ZnAg2SiTe4 (I-4), temperature: 600, bands: hse06, carriers: holes, doping: 19 / AMSET without the carriers' screening of phonons (r2SCAN's bands fitted to HSE06's, with spin-orbit coupling) / AMSET hole drift mobility at T = 600 K 45 cm² V⁻¹ s⁻¹ / AMSET-calculated p-type mobility at 600 K along the axis with the second-highest mobility 43 cm² V⁻¹ s⁻¹ / Fröhlich scattering fraction for holes in the impurity-free crystal at 600 K 91 % / intrinsic hole–polar-phonon scattering rate at 600 K 65.1 per ps / hole drift mobility μ computed using AMSET at a carrier density of 10¹⁹ cm⁻³ and 600 K 34 cm² V⁻¹ s⁻¹ / p-type conductivity at p = 10¹⁹ cm⁻³ and 600 K (AMSET) 54 S/cm
MgSn3Se4S2Cl2 (P-3m1), (01-14) surface / r2SCAN+rVV10 / specific surface energy 0.41 J m⁻²
V2Zr2C3 (C2/m) / r2SCAN meta-GGA / D_calc 6.12 g cm⁻³ / formation energy ΔEcp relative to the most competing phases 4 meV/atom / cohesive energy 7.04 eV per atom / D(EF) 0.40 per eV per atom
PbCa2GeTe4 (Pm) / HSE06 hybrid DFT / calculated lowest direct bandgap 1.42 eV
Sn6Co4Te3S3 (P-1), without spin polarization / r2SCAN meta-GGA / cell volume per atom 21.6 Å^3/atom
WO3 (Pnma) / r2SCAN+rVV10 / B0 78 GPa [measured: WO3 (P21/c): bulk modulus 27 GPa]
SnAu2CdO4 (P2/m) / r2SCAN+rVV10 / formation enthalpy -1.04 eV per atom
Ti2Ge (P-62m) / r2SCAN meta-GGA / cell volume per atom 16.2 Å^3/atom
cubic GaN, temperature: 300, grain: 20 / r2SCAN meta-GGA / phonon thermal conductivity κph in the direction where it is highest, from the Boltzmann equation with r2SCAN at 300 K 223.97 W/mK / Tr(κL)/3 of the isotopically pure material at 300 K (BTE, r2SCAN functional) 322.46 W/mK / 4ph scattering rate Γ_4ph normalised by the total rate for heat-carrying modes at 300 K (BTE with r2SCAN force constants) 5.9 % / thermal-conductivity-weighted median phonon mean free path at 300 K from r2SCAN BTE calculations 289.4 nm / a-axis lattice thermal conductivity at 300 K (r2SCAN, phonon BTE) 223.97 W/mK / r2SCAN lattice thermal conductivity κL in the b direction at 300 K from the phonon Boltzmann equation 223.97 W/mK [measured: GaN (wurtzite, P63mc): thermal conductivity 215 W/(m K) (in the basal plane, low defect density, natural isotopes)]
Th2Ge2NbN7 (P-421m) / HSE06 hybrid DFT / net magnetization 0.00 Bohr magnetons per atom
Sc4CaB4ON2 (P3m1) / r2SCAN meta-GGA / r2SCAN resistivity of a square wire of width 8 nm at 300 K, including any spin-orbit correction 28.9 micro-ohm cm / τ_Drude (300 K, r2SCAN, SOC-corrected where applicable) 23.0 fs / Ziman resistivity ρe-ph at T = 77 K (r²SCAN plus SOC correction, if any) 0.66 micro-ohm cm / ωp (r2SCAN + SOC correction, if any) 3.01 eV / phonon-limited TCR at 300 K (r2SCAN, including any SOC correction) 0.539 % per K / ρ_max/ρ_min over crystal directions 260.78
Magnéli phase Ti5O9 / r2SCANh / calculated band gap 0.93 eV
Pd2HoB2C (I4/mmm) / r2SCAN meta-GGA / formation enthalpy -0.55 eV per atom
NbAgO3 (R3c) / r2SCAN meta-GGA / D_calc 6.73 g cm⁻³ / formation energy ΔEcp relative to the most competing phases 15 meV/atom / cohesive energy 5.64 eV per atom [measured: NbAgO3 (phase not stated): density 6.8 g/cm³ (theoretical (X-ray) density)]
Sn3Ge5Si2O20 (Cmm2) / r2SCAN with the gap of HSE06, with independent particles / largest principal refractive index in the long-wavelength limit 1.95 / E0 (Wemple-DiDomenico model) 11.6 eV
Mn2Ru6N (P-3m1) / r2SCAN meta-GGA / shear modulus 164 GPa / Young's modulus 407 GPa
V3Ti2C5 (R-3m) / r2SCAN meta-GGA / D_calc 5.48 g cm⁻³ / formation energy ΔEcp relative to the most competing phases 35 meV/atom / cohesive energy 6.87 eV per atom / D(EF) 0.40 per eV per atom
Na2Hf3S6 (C2/m) / r2SCAN meta-GGA / D_calc 5.54 g cm⁻³ / formation energy ΔEcp relative to the most competing phases 1 meV/atom / cohesive energy 5.29 eV per atom / D(EF) 0.32 per eV per atom
Fe2Sr2O5 (Ima2), (211) facet / r2SCAN meta-GGA / specific surface energy 1.15 J m⁻²
Pt2ZnO5 (Cc) / r2SCAN meta-GGA / a-axis lattice thermal conductivity at 300 K (r2SCAN, phonon BTE) 10.24 W/mK / r2SCAN lattice thermal conductivity κL in the b direction at 300 K from the phonon Boltzmann equation 12.29 W/mK / r2SCAN BTE lattice thermal conductivity along c at 300 K 13.42 W/mK / thermal-conductivity-weighted median phonon mean free path at 300 K from r2SCAN BTE calculations 123.7 nm / Tr(κL)/3 of the isotopically pure material at 300 K (BTE, r2SCAN functional) 12.43 W/mK / 4ph scattering rate Γ_4ph normalised by the total rate for heat-carrying modes at 300 K (BTE with r2SCAN force constants) 7.2 %
NbTa2Ti4Al3O20 (Cm) / the RPA on the rivals' mixture (on r2SCAN's orbitals) / ΔE_RPA relative to the competing phase mixture 23 meV/atom
Al2Ge2O7 (C2/c) / r2SCAN meta-GGA / cell volume per atom 11.5 Å^3/atom [measured: volume 11.39 Å³/atom (diffraction)]
RbGeTe2 (I-42m) / r2SCAN+rVV10 / D_calc 5.05 g cm⁻³ / cohesive energy 3.04 eV per atom / D(EF) 0.227 per eV per atom
MgCa2Ge2 (P4/mbm) / r2SCAN meta-GGA / B0 50 GPa
SnAs2 (Pnnm) / r2SCAN meta-GGA / B0 58 GPa
Be2W (P63/mmc) / r2SCAN meta-GGA / D_calc 10.76 g cm⁻³ / formation energy ΔEcp relative to the most competing phases -100 meV/atom / cohesive energy 5.51 eV per atom / D(EF) 0.12 per eV per atom
KSrNi2H6 (Fm-3m), (211) surface / r2SCAN meta-GGA / E_vac − EF 2.61 eV
Al4GaP5 (R3m) / HSE06 hybrid DFT / calculated lowest direct bandgap 2.89 eV / calculated energy gap including spin-orbit interaction 2.55 eV
Na2PO3 (C2/m) / the Bethe-Salpeter equation (on r2SCAN's bands) / Bethe-Salpeter binding energy Eb of the first singlet exciton 1.685 eV / energy offset ΔE of the lowest optically bright exciton from the lowest singlet state 0.000 meV / splitting between the lowest singlet and the first non-dark singlet 0.000 meV / total oscillator strength of the lowest bright exciton 0.33 per nm³ / oscillator strength f of the lowest-energy bright exciton, maximized over light polarization 1.0 per nm³ / energy of the lowest singlet exciton relative to the lowest triplet 790.8 meV
Li2GeS3 (P61) / r2SCAN, without spin-orbit coupling, over all directions / conduction-band effective mass 0.92 m₀
AuMg3RbTe4 (R-3m) / HSEsol / formation enthalpy -0.90 eV per atom
GaSe (P-3m1), (0001) facet / r2SCAN+rVV10 / ionisation energy 5.66 eV [measured: GaSe (phase not stated): ionisation energy 5.4 eV]